TiIrNi$_2$Ge$_2$ (P4mm, tetragonal) by GGA-PBEsol -> formation energy -0.41 eV/atom
HgZn$_5$S$_5$Se (P3m1, trigonal) by GGA-PBEsol -> formation energy -0.68 eV/atom
PtSnSe$_3$ (C2/m, monoclinic) by rev-vdW-DF2 -> formation energy -0.27 eV/atom
InSbSeTe$_2$ (R3m, rhombohedral) by rev-vdW-DF2 -> formation energy -0.25 eV/atom
Sc$_2$TiAs$_3$ (I4/mmm, tetragonal) by SCAN+rVV10 -> formation energy -1.32 eV/atom
LuWN$_3$ (R3c, rhombohedral) by LDA (remark: doubtful: it includes the strain energy of another functional's geometry) -> formation energy -1.29 eV/atom
Mg2Hg2S3Se (R-3m) by MS0 -> formation energy -0.73 eV/atom
SrPdMnGe$_2$ (I$\bar{4}$m2, tetragonal) by vdW-DF (remark: doubtful: it includes the strain energy of another functional's geometry) -> formation energy -0.47 eV/atom
GeSi$_8$C (R3m, rhombohedral) by MS2 (remark: doubtful: it includes the strain energy of another functional's geometry) -> formation energy 0.22 eV/atom
Sc$_4$As$_3$S (Cmmm, orthorhombic) by GGA-PBEsol -> formation energy -1.59 eV/atom
PdAgSn$_4$ (P4/mmm, tetragonal) by LDA -> formation energy -0.17 eV/atom
Pb$_4$SnSe$_2$Te$_3$ (R3m, rhombohedral) by MACE-MPA-0 (machine-learned potential) -> formation energy -0.46 eV/atom
1T-TaTe$_2$ (P$\bar{3}$m1, trigonal) by r2SCAN+rVV10 -> formation energy -0.38 eV/atom
Cu2ZnSnS4 (Aem2) by GGA-PBEsol -> formation energy -0.41 eV/atom [lab value: Cu2ZnSnS4 (I-4): formation enthalpy = -468 kJ/mol (at 298 K, by reaction calorimetry from simple sulphides)]
CdI2-type PtSe$_2$ by r²SCAN (remark: doubtful: it includes the strain energy of another functional's geometry) -> formation energy -0.43 eV/atom
Au$_7$Si$_2$ (P$\bar{3}$m1, trigonal) by WC (remark: doubtful: it includes the strain energy of another functional's geometry) -> formation energy 0.10 eV/atom
Cu4In3Sn3 (P3m1) by r²SCAN -> formation energy 0.00 eV/atom
SnSSe (Pbcm, orthorhombic) by LDA -> formation energy -0.23 eV/atom
Hf$_3$SeTe$_5$ (P3m1, trigonal) by mBEEF (remark: doubtful: it includes the strain energy of another functional's geometry) -> formation energy -0.94 eV/atom
Mg$_3$ZnGe$_8$O$_{20}$ (Pm, monoclinic) by LDA (remark: doubtful: it includes the strain energy of another functional's geometry) -> formation energy -2.16 eV/atom
InBiS (C2/m, monoclinic) by MS1 (remark: doubtful: it includes the strain energy of another functional's geometry) -> formation energy -0.30 eV/atom
Ba2SrRuSe6 (I4/m) by GGA-PBEsol -> formation energy -1.11 eV/atom
YCo2Ge2 (I4/mmm) by r²SCAN -> formation energy -0.56 eV/atom
B$_2$Al$_5$P$_7$ (R3m, rhombohedral) by HSE -> formation energy -0.42 eV/atom
Au$_5$SnAs$_2$ (Immm, orthorhombic) by HSE -> formation energy 0.13 eV/atom
Y6As5S (C2/m) by LDA (remark: doubtful: it includes the strain energy of another functional's geometry) -> formation energy -1.81 eV/atom
SnC$_2$O$_4$ (C2/c, monoclinic) by r2SCAN+rVV10 -> formation energy -1.28 eV/atom
BAl$_3$SbAs$_3$ (P3m1, trigonal) by GGA-PBEsol -> formation energy -0.01 eV/atom
MgHg$_3$S$_4$ (P$\bar{4}$3m, cubic) by rSCAN (remark: doubtful: it includes the strain energy of another functional's geometry) -> formation energy -0.61 eV/atom
BaLaNS (Pca2$_1$, orthorhombic) by GGA-PBEsol -> formation energy -1.66 eV/atom
VMoSiC3 (P3m1) by GGA-PBEsol -> formation energy 0.21 eV/atom
Co$_4$Ga$_3$Al (R$\bar{3}$m, rhombohedral) by MACE-MPA-0 (machine-learned potential) -> formation energy -0.37 eV/atom